ordered MgSe0.25Te0.75 [R3m, #160], biaxial ε∥ = -2.4%, (0001) plane / r2SCAN meta-GGA / ΔE vs. the undeformed cell: 8.515 meV per atom / average in-plane stress (σxx + σyy)/2 (tensile > 0): -1.827 GPa
MgZn3Si2S8 [R-3m, #166] / DFT (PBEsol) / enthalpy of formation: -0.68 eV atom⁻¹
Cu3AsS4 [P-43m, #215], biaxial ε∥ = +2.4%, (001) plane / DFT (PBEsol) / computed energy band gap: 0.00 eV [expt.: unstrained Cu3AsS4 (Pmn21): band gap 1.24 eV]
TaNbSi3C5 [P3m1] / PET-OMat-S (machine-learned potential) / lowest Γ-point phonon frequency excluding acoustic modes (imaginary reported as negative): 62.96 cm^-1
wurtzite MgTe [P63mc], -2% uniaxial strain along [11-20] / DFT-LDA / ΔE vs. the undeformed cell: 1.408 meV per atom / stress along the uniaxial loading direction (positive for tension): -0.699 GPa
ordered Sn3.5Ge1.5Pb [P3m1, #156] / HSE06 hybrid DFT / atomic volume: 33.0 Å³ per atom
LaHfPd2Ga2 [P-3m1, #164] / PBEsol+SOC / N(E) within ~0.2 eV of EF: 0.862 states/eV per atom
Ti2W [I4/mmm, #139] / MACE-MPA-0 (machine-learned potential) / lowest Γ-point phonon frequency excluding acoustic modes (imaginary reported as negative): 148.6 cm^-1
LaFeCo2 [R-3m] / SevenNet-0 (machine-learned potential) / atomic volume: 17.7 Å³ per atom
InSbTe3 [R3m, #160], applied [1-100]–[0001] shear of +1.5% / r²SCAN+D3(BJ) (remark: without LO-TO splitting) / highest optical phonon frequency at Γ: 170 cm^-1
h-TiAl2, applied [100]–[001] shear of +4.5% / MACE-MPA-0 (machine-learned potential) (remark: without LO-TO splitting) / highest optical phonon frequency at Γ: 357 cm^-1
Mg2Cd2STe3 [Cm] / r²SCAN+D3(BJ) / direction-averaged optical dielectric constant: 5.768 / n_avg (long-wavelength limit, mean over directions): 2.402
Ba3Si5 [P-62m, #189] / PET-OMAD-S (machine-learned potential) / enthalpy of formation: -0.42 eV atom⁻¹
ZrHfN2 [Pmma] / HSE06 hybrid DFT / N(E) within ~0.2 eV of EF: 0.189 states/eV per atom
Si5C [P3m1, #156], cell parameters taken from Ge5C / HSE06 hybrid DFT / computed energy band gap: 0.00 eV
Ca4AsSbO [I4mm, #107] / vdW-DF / electron effective mass m*: 0.26 m_0
NaMoIn2F6 [Fm-3m, #225] / r2SCAN meta-GGA / atomic volume: 15.9 Å³ per atom
RbKAu2SeS [Amm2, #38] / SCAN+rVV10 / electron effective mass m*: 0.41 m_0
Hf3VN [Pm-3m, #221], cell parameters taken from Hf3TiN / r2SCAN meta-GGA / computed energy band gap: 0.00 eV
CaTaNO2 [P4mm] / DFT-LDA / enthalpy of formation: -2.84 eV atom⁻¹
Nb2Ti2CN2 [Imm2, #44] / SevenNet-0 (machine-learned potential) / isotropic shear modulus μ (Hill approximation): 112.6 GPa / polycrystalline Young's modulus (Hill): 291.6 GPa / νH: 0.295 / longitudinal acoustic velocity (polycrystalline average): 7.724 km/s / aggregate shear-wave velocity VS: 4.167 km/s / θD from the mean sound velocity: 608.9 K
TaNbMo8 [Cmmm], -1% biaxial strain in the (001) plane / DFT (PBEsol) (remark: without LO-TO splitting) / highest optical phonon frequency at Γ: 274 cm^-1
InGaAl2P4 [Amm2] / GFN1-xTB (tight binding) / atomic volume: 22.7 Å³ per atom
ScIr3Al2 [P4/mmm] / rSCAN (remark: doubtful: it includes the strain energy of another functional's geometry) / enthalpy of formation: -1.02 eV atom⁻¹